First-principles data

formula  space group  case  measured  method  remark  result
Ga4Rh6NbTi  Cmmm, No. 65  -  -  vdW-DF3-opt2  -  density of states N(E) averaged over approximately EF ± 0.4 eV 0.490 states/eV per atom
NbS2  -  free-standing 2D crystal, +2% uniaxial strain in its plane, at right angles to a shortest lattice vector  -  MS2  -  vacuum work function 5.42 eV
GaAgS2  P3m1, No. 156  -1.5% uniaxial strain along [11-20]  unstrained GaAgS2 (I-42d): band gap 2.7 eV (77 K, photoluminescence excitation)  r²SCAN  -  theoretical minimum vertical band gap 1.526 eV
TaHf3C2N2  R-3m, No. 166  -  -  r²SCAN  -  a-axis lattice constant 3.206 Å; cell parameter along the c axis 31.36 Å; ρ 13.71 g/cc; mean nearest-neighbour distance 2.250 Å
Ni4TiHf2Ge4  Immm, No. 71  -  -  GGA-PBEsol  -  density of states N(E) averaged over approximately EF ± 0.4 eV 0.450 states/eV per atom; Hill shear modulus 93.74 GPa; Young's modulus E in the Hill approximation 238.3 GPa; νH 0.271; polycrystalline P-wave velocity 5.495 km s⁻¹; aggregate shear-wave velocity VS 3.079 km s⁻¹
CuCN  P6mm, No. 183  +2.4% biaxial strain in the (11-20) plane, other dimensions held  -  HSE  -  theoretical VBM–CBM gap 3.22 eV
URhIn  P-62m  +1.5% biaxial strain in the (0001) plane, other dimensions held  -  HSE  -  total magnetic moment per atom 0.80 Bohr magnetons per atom
Mn3TaTi2  P4/mmm, No. 123  -  -  mBEEF  -  density of states N(E) averaged over approximately EF ± 0.2 eV 0.963 states/eV per atom
Bi3AlNi12  P4/mmm, No. 123  -  -  HSE  -  theoretical VBM–CBM gap 0.00 eV
MoNiCo2O6  R3, No. 146  -  -  HSE  doubtful  maximum spin magnetic moment on a single atom 2.597 Bohr magnetons
SnH2Br2  C2/c, No. 15  -  -  r2SCAN+D3(BJ)-ATM  -  me* 0.50 m_0
N  P-1  +1.5% uniaxial strain along [010]  -  rev-vdW-DF2  -  maximum first-shell N–neighbour separation r_max 1.111 Å; average Poisson strain -0.544 %